Simulation summary

formula & symmetry & case & method & remark & result & measured \\
\hline
Re2Al & I4/mmm & - & PBE & - & magnetic moment 0.00 μB per atom & - \\
cubic Ac₂NiCu intermetallic & Fm-3m, cubic & (111)-oriented surface, without spin polarization & r2SCAN & - & specific surface energy 0.84 J/m^2 & - \\
alpha-HfNI & - & (001)-oriented surface & band alignment in G0W0 (on r2SCAN's bands) & - & quasiparticle ionisation energy (IE) from G_0W_0 7.04 eV; EA (G0W0, most stable surface) 3.75 eV & - \\
PtSnO4 & P21/c & - & r2SCAN+rVV10 & - & volume 11.4 Å³/atom & - \\
LiBiO2 & C2/c & (100) surface & r2SCAN+D4 & - & specific surface energy 0.22 J/m^2 & - \\
4H-PbI2 & P63mc & - & HSE06 & - & calculated minimum direct energy gap 2.94 eV & PbI2 (P63mc): band gap 2.54 eV (nanostructure, 6 nm, 4 K, band-edge exciton photoluminescence peak wavelength) \\
NbC/AlN (11 ML)/GaN at +0% strain with In in plane 5 of the channel & - & - & PBE & planes in order from the GaN & carrier density per unit area 17.9 10¹²/cm²; average barrier height 1.98 eV; smallest out-of-plane buckling of a nitride atomic layer 0.58 angstrom; 2D electron gas depth 10.0 angstrom; subband splitting energy 0.885 eV & - \\
hexagonal tantalum tungsten silicide TaWSi₄ & P6₂22, hexagonal & - & r2SCAN & - & magnetic moment 0.00 μB per atom & - \\
Sr2SnF6 & Cmcm & element: F, temperature: 800, vacancies: 0 & PET-MAD corrected by r2SCAN+rVV10, by classical dynamics & - & log D_tr (or upper bound) for F in the ideal lattice from DFT-corrected MLIP MD at T = 800 K -5.03 cm²/s; logarithm of the fluorine ion conductivity (or its upper limit) in the pristine crystal at 800 K 0.22 log₁₀ of S/cm; activation energy for F diffusion in the perfect crystal from MD with a DFT-corrected potential 0.28 eV & - \\
tetragonal yttrium cobalt boride YCo₂B₂ & I4/mmm, tetragonal & (001)-oriented surface, alternate slab termination, spin-restricted & r2SCAN & - & WF 2.17 eV & - \\
orthorhombic neodymium osmium tin carbide Nd₂Os₂SnC & Immm, orthorhombic & - & r2SCAN & - & E_f -0.34 eV per atom & - \\
SrNi2Ge2 & I4/mmm & - & PBE & - & volume 18.2 Å³/atom & - \\